Measurements on SiC (3-layer polytype, F-43m) at ambient pressure find a highest zone-centre phonon of 795 cm⁻¹ (Raman).
Task: estimate the PBEsol result for 4H-silicon carbide (at 7.5 GPa) (remark: doubtful: the pseudopotential, basis or grid may have caused an error; without LO-TO splitting).
Answer: highest zone-center phonon frequency 928 cm-1